Computed values

Compound, Symmetry, Functional, Compression modulus [GPa], expt.
Li2TlAsS4, I-42m, DFT (PBEsol), 31, -
Ga₄YMg₂, C2/c, PET-OMat-S (machine-learned potential), 57, -
Mn3Ge, R-3m, r2SCAN meta-GGA, 119, "Mn3Ge (hexagonal, P63/mmc): bulk modulus = 66 GPa (resonant ultrasound spectroscopy)"
Ca3Cu2O5, Immm, SevenNet-0 (machine-learned potential), 108, -
ordered ZnSn₀.₅Ge₀.₅P₂, I4̄, PET-OMAD-S (machine-learned potential), 75, -
CuAl2-type CuIn2, I4/mcm, DFT (PBEsol), 77, -
Zn₂LaBaSi₂, P3̄m1, DFT (PBEsol), 64, -
RuSrGe₃, P6₃/mmc, DFT (PBEsol), 102, -